First-principles data

According to PET-OMAD-S (machine-learned potential), ZnSnO3 (R3c, #161) (biaxially strained by -1.2% in the (0001) plane) has an average volume per atom of 11.2 Å3/atom.
According to vdW-DF, CuBr2 (P-3m1, #164) has a lowest Γ-point phonon frequency excluding acoustic modes (imaginary reported as negative) of 50.24 cm⁻¹.
According to DFT (PBE), HfMoGe2 (Immm, #71) has a mass density of 10.07 g/cm³, an average nearest-neighbour interatomic distance of 2.645 angstrom, a cell parameter a of 3.512 angstrom, a lattice parameter b of 4.899 angstrom, a c-axis lattice parameter of 8.043 angstrom and a Mo-site bond length averaged over the 12 nearest neighbours of 2.949 angstrom.
At the DFT (PBE) level, NaHSn2O5 (Cm, #8) shows an average volume per atom of 13.7 Å3/atom.
In experiments on PtMn (P4/mmm), the volume is 13.79 Å³/atom (diffraction). At the SevenNet-l3i5 (machine-learned potential) level, PtMn (R-3m, #166) (remark: not the ground state; doubtful: it relaxed to a cell whose proportions differ from the given one's by over 8%) shows an average volume per atom of 15.0 Å3/atom.
At the rigid-ion Morse (force field) level, MnZnO2 (P3m1, #156) shows a B_0 of 113 GPa.
Measurements on unstrained InSb (F-43m) find a volume of 33.98 Å³/atom (diffraction). At the DFT (PBE) level, wurtzite InSb (P63mc) (+1.2% uniaxial strain along [11-20]) shows an average volume per atom of 36.7 Å3/atom.
According to DFT (PBE), Zn2SSe (R3m) (+0.75% uniaxial strain along [1-100]) has an average volume per atom of 21.8 Å3/atom.
At the DFT (PBEsol) level, CaSc2ZrO6 (R32, #155) shows a harmonic mean of the directional hole effective masses of 0.789 mₑ.
According to MACE-MPA-0 (machine-learned potential), HfNbTi2Si4 (Pmmm, #47) has a lowest Γ-point phonon frequency excluding acoustic modes (imaginary reported as negative) of -97.65 cm⁻¹.
At the DFT (PBEsol) level, ordered Ge0.5Si2.5N4 (Pm, #6) (biaxially strained by -2% in the (010) plane) shows an electron effective mass of 0.50 mₑ.
At the DFT (PBEsol) level, VCo2 (P-3m1, #164) shows a formation energy from the elements of 0.04 eV/atom.